Calculated properties

Task: estimate the MACE-MPA-0 (machine-learned potential) result for cubic CaO8Pt6Sr (space group Pm-3, cubic).
Answer: average volume per atom 12.7 Å³/atom

Q: What does PET-OMat-S (machine-learned potential) give for rhombohedral AlAsGaSb (space group R3m, rhombohedral)?
A: The average volume per atom is 26.9 Å³/atom.

Q: What does DFT (PBEsol) give for orthorhombic GeO8SiTi2 (space group Imm2, orthorhombic)?
A: The average volume per atom is 9.5 Å³/atom.

Experimentally, Cs2O (R-3m) has a volume of 33.10 Å³/atom (diffraction).
Task: estimate the DFT (PBE) result for Cs2O (space group R-3m).
Answer: average volume per atom 39.1 Å³/atom

Q: What does r²SCAN+rVV10 give for tetragonal Ca2InO6Ta (space group P4/mmm, tetragonal)?
A: The average volume per atom is 13.2 Å³/atom.

Q: What does DFT (PBEsol) give for orthorhombic HfO6Sr2Ti (space group Amm2, orthorhombic) (biaxial ε∥ = -1.6%, (001) plane)?
A: The average volume per atom is 12.7 Å³/atom.

Task: estimate the PET-MAD-S 1.6 (machine-learned potential) result for Ba2BiTaO6 (space group R-3) (-1% biaxial strain in the (0001) plane).
Answer: average volume per atom 15.6 Å³/atom

Q: What does DFT (PBEsol) give for rhombohedral AuCoLi2Mg4 (space group R-3m, rhombohedral) (+2.4% uniaxial strain parallel to [0001])?
A: The average volume per atom is 16.6 Å³/atom.

Q: What does Tersoff (force field) give for Ge2Si (space group C2/m) (at 8 GPa)?
A: The average volume per atom is 20.0 Å³/atom.

Q: What does rev-vdW-DF2 give for rhombohedral I3P (space group R-3, rhombohedral) (-1.5% uniaxial strain parallel to [1-100])?
A: The average volume per atom is 36.5 Å³/atom.

Task: estimate the MACE-MPA-0 (machine-learned potential) result for rhombohedral ordered Mg0.2Zn0.8S (space group R3m, rhombohedral).
Answer: average volume per atom 20.8 Å³/atom

In experiments on Bi2Se3 (R-3m), the volume is 28.38 Å³/atom (diffraction).
Task: estimate the PBEsol+D3(BJ) result for α-Bi2Se3.
Answer: average volume per atom 26.5 Å³/atom

Q: What does DFT (PBE) give for hexagonal NbP (space group P-6m2, hexagonal)?
A: The average volume per atom is 16.0 Å³/atom.

Q: What does DFT (PBE) give for cubic GaMg4Re (space group F-43m, cubic)?
A: The average volume per atom is 18.8 Å³/atom.

Task: estimate the DFT (PBE) result for rhombohedral Ba2LaO6Ta (space group R-3, rhombohedral).
Answer: average volume per atom 16.6 Å³/atom

Task: estimate the Stillinger-Weber (force field) result for rhombohedral Cd5SSe2Te2 (space group R3m, rhombohedral) (biaxial ε∥ = -1.5%, (0001) plane).
Answer: average volume per atom 28.9 Å³/atom